DFT results

CuAu-ordered GaAlAs2; DFT (PBEsol) (remark: without LO-TO splitting); highest zone-center phonon 369 cm-1
trigonal Hg2SeTe in P3m1; revPBE; volume 34.9 Å³/atom
tetragonal BST 50/50 in P4/mmm, +1.5% uniaxial strain along [001]; rigid-ion Morse (force field); volume 12.5 Å³/atom
orthorhombic sodium zinc vanadium oxide NaZnVO4 in Cmcm; DFT (PBE) (remark: doubtful); hole mass (harmonic mean over directions) 1.984 m_e
B2NAs in P-4m2, +0.5% biaxial strain in the (110) plane; GFN1-xTB (tight binding) (remark: without LO-TO splitting); highest zone-center phonon 846 cm-1
YSc2In2N5 in R3m, +0.8% biaxial strain in the (0001) plane; DFT (PBE); calculated band gap 0.77 eV
hcp Ru in P63/mmc, -3.6% biaxial strain in the (11-20) plane; DFT (PBEsol); lowest optical phonon at the zone centre (negative if imaginary) 219.8 cm⁻¹
hexagonal AlBN2 in P-6m2; PBE+D3(BJ); volume 12.2 Å³/atom
orthorhombic germanium carbide in Pnnm; GFN1-xTB (tight binding) (remark: without LO-TO splitting); highest zone-center phonon 956 cm-1
ZrHfO4 in P-4m2; DFT (PBEsol); lattice constant a 3.569 Å; lattice constant c 5.154 Å; density 8.440 g/cm³; mean distance to the nearest neighbour 2.067 Å; shortest distance from O to its first shell of neighbours 2.062 Å; longest distance from O to its first shell of neighbours 2.073 Å
rock-salt indium mononitride; DFT (PBE) (remark: without LO-TO splitting); highest zone-center phonon 251 cm-1 [experimental value: InN (F-43m): highest zone-centre phonon = 457 cm⁻¹ (film, Raman scattering)]
hexagonal MoWS2Se2 in P-6m2, -0.75% biaxial strain in the (0001) plane; DFT-LDA; hole mass (harmonic mean over directions) 0.746 m_e
rhombohedral indium gallium oxide In3GaO6 in R3, +2.4% uniaxial strain along [0001]; r2SCAN+D3(BJ); calculated band gap 1.71 eV
KFeVF6 in Imma; r2SCAN meta-GGA; magnetic moment 0.00 μB/atom
trigonal indium scandium aluminum nitride In3ScAl2N6 in P31m, -2.4% uniaxial strain along [11-20]; GW (G₀W₀@PBE); calculated smallest direct gap 1.844 eV
monoclinic Ni4B3, -1.5% biaxial strain in the (100) plane; DFT (PBE); lattice constant a 6.459 Å; lattice constant b 4.821 Å; lattice constant c 7.729 Å; density 7.556 g/cm³; mean distance to the nearest neighbour 1.971 Å; shortest distance from B to its first shell of neighbours 1.867 Å [experimental value: Ni4B3 (C2/c): a = 6.428, b = 4.88, c = 7.819 Å (crystal structure refinement, on the paper's own axes); unstrained Ni4B3 (monoclinic, C2/c): density = 7.43 g/cm³ (theoretical density)]
trigonal Ge3Si5 in P3m1, +3.6% shear strain between [1-100] and [11-20]; Tersoff (force field); energy relative to the unstrained cell 4.639 meV/atom; shear stress 1.961 GPa
trigonal hafnium niobium oxide Hf2NbO6 in P-3m1, -0.75% uniaxial strain along [1-100]; PET-OMAD-S (machine-learned potential); energy relative to the unstrained cell 0.393 meV/atom; uniaxial stress, positive in tension -1.671 GPa
trigonal Mo2S3Se in P3m1, +1.5% biaxial strain in the (0001) plane; PBE+D3(BJ); lattice constant a 3.226 Å; lattice constant c 12.17 Å; density 5.556 g/cm³; mean distance to the nearest neighbour 2.432 Å; shortest distance from Se to its first shell of neighbours 2.526 Å; longest distance from Se to its first shell of neighbours 2.526 Å
orthorhombic cesium copper oxide CsCuO2 in Cmcm; HSE06 hybrid DFT; calculated smallest direct gap 3.195 eV
B27 titanium monosilicide, -1.6% uniaxial strain along [010]; LAK; density of states within about 0.2 eV of the Fermi level 0.269 states/eV per atom
monoclinic hafnium titanium oxide Hf4TiO10 in C2/m, on the lattice of Hf4ZrO10; DFT (PBEsol); calculated band gap 1.76 eV
LuCuH2F2 in R3m; DFT-LDA; hole mass (harmonic mean over directions) 0.792 m_e
SnGeSi2O8 in C2; DFT (PBEsol); hole mass (harmonic mean over directions) 3.249 m_e
trigonal SnGe3Si8 in P3m1, +1.2% biaxial strain in the (0001) plane; DFT (PBEsol); lattice constant a 3.977 Å; lattice constant c 19.45 Å; density 3.499 g/cm³; mean distance to the nearest neighbour 2.407 Å; shortest distance from Si to its first shell of neighbours 2.357 Å; longest distance from Si to its first shell of neighbours 2.594 Å
W2Se3S in Cm, +3% biaxial strain in the (100) plane; PET-OMat-S+D3(BJ) (machine-learned potential); energy relative to the unstrained cell 24.00 meV/atom; mean in-plane stress, positive in tension 6.391 GPa
K3CoF6 in Fm-3m, +4.5% biaxial strain in the (001) plane; MACE-MPA-0 (machine-learned potential); volume 19.1 Å³/atom
hexagonal platinum germanide Pt2Ge in P6_3/mmc, at 6 GPa; PET-OMAD-S (machine-learned potential); volume 14.7 Å³/atom
cubic scandium mercury antimonide Sc2Hg3Sb4 in P-43m, at 1 GPa; DFT (PBEsol); volume 30.5 Å³/atom
anatase titanium(IV) oxide; r2SCAN meta-GGA; formation energy -3.33 eV/atom [experimental value: formation enthalpy = -939.7 kJ/mol (anatase, 298 K)]
monoclinic W3MoSe3Te5 in Pm, -0.8% uniaxial strain along [010]; DFT-LDA; volume 23.0 Å³/atom
monoclinic ZrTiSiGe in Pm; SevenNet-0 (machine-learned potential); volume 17.0 Å³/atom